Zr2AuZn in P4/mmm by r²SCAN -> cell volume per atom 19.0 Å³/atom
orthorhombic LiTl2CuS2 in Ibam by r2SCAN+rVV10 -> cell volume per atom 20.8 Å³/atom
Mg15Ag in P-6m2 by r²SCAN -> cell volume per atom 21.8 Å³/atom
rhombohedral LaNiZnAl in R3m by r²SCAN -> cell volume per atom 20.1 Å³/atom
Mo2MnFe3 in P63/mmc by r²SCAN -> cell volume per atom 13.0 Å³/atom
orthorhombic Ta2Ni5 in Ibam by r²SCAN -> cell volume per atom 12.4 Å³/atom
monoclinic MgGeN2 (magnesium germanium nitride) in Cm by r²SCAN -> cell volume per atom 11.8 Å³/atom
monoclinic Ag5F8 in C2/m by r²SCAN -> cell volume per atom 15.4 Å³/atom
Na7Fe3O8 in P-1 by r2SCAN+U -> cell volume per atom 13.4 Å³/atom [expt.: volume = 13.67 Å³/atom (diffraction)]
orthorhombic FeCo5 in Cmmm by r²SCAN -> cell volume per atom 11.0 Å³/atom
orthorhombic ordered Ta1.5Nb0.5Co in Fmm2 by r²SCAN -> cell volume per atom 15.3 Å³/atom
LiScIn2I6 in R3 by r2SCAN+rVV10 -> cell volume per atom 36.8 Å³/atom
cubic Ca2AgSb in Fm-3m by r2SCAN+rVV10 -> cell volume per atom 26.1 Å³/atom
cubic PdPtCu2 in Fm-3m by r²SCAN -> cell volume per atom 13.3 Å³/atom
hexagonal ScNiAl in P-62m by r²SCAN -> cell volume per atom 15.7 Å³/atom
tetragonal ScGaGe2 in I4/mmm by r²SCAN -> cell volume per atom 17.6 Å³/atom
tetragonal LaCeMo2O8 in I-4 by r2SCAN+U -> cell volume per atom 14.1 Å³/atom
tetragonal NbAgIn2 in P4/mmm by r²SCAN -> cell volume per atom 19.4 Å³/atom
rhombohedral PbSnCl6 in R-3 by r2SCAN+rVV10 -> cell volume per atom 27.2 Å³/atom
orthorhombic HfPd2Pt5 in Fmmm by r²SCAN -> cell volume per atom 15.6 Å³/atom
orthorhombic Sr2PtAgSn2 in Pmc2_1 by r²SCAN -> cell volume per atom 25.7 Å³/atom
tetragonal YPuO2Te in I4mm by r²SCAN -> cell volume per atom 19.9 Å³/atom
trigonal TlAgPuBr6 in P-31c by r2SCAN+rVV10 -> cell volume per atom 34.7 Å³/atom
monoclinic PtSiBi in C2/m by r²SCAN -> cell volume per atom 21.4 Å³/atom